Simulation summary

compound  space group  method  average volume per atom [Å³ per atom]  experiment
SrCaMg4Ga2Sn2  Amm2  DFT (r2SCAN)  25.2  -
ZrAg$_2$In  P2/m  DFT (PBEsol)  19.6  -
Cu2Sn2AsBiSb2  C2  DFT (r2SCAN)  28.1  -
BaPt2Cu4  I4/mmm  vdW-DF-cx  16.0  -
Pb2Mg2SeSTe2  Pm  PET-MAD-S 1.6 (machine-learned potential)  27.2  -
Pb$_2$IrBiO$_6$  R$\bar{3}$  DFT (PBEsol)  14.3  -
Ga$_2$Al$_2$P$_3$As  P3m1  r²SCAN+SOC  21.0  -
YAgOSe  R-3m  MACE-MPA-0 (machine-learned potential)  19.1  -
CdP2  Pna21  MS-PBEl  23.7  volume = 23.07 Å³/atom (diffraction)
BiGaTe$_3$  Cmc2$_1$  HSE06+D3(BJ)  32.5  -
CdZnSe2  P63mc  DFT (r2SCAN)  25.7  -
TaMo$_5$  P2/m  WC  15.8  -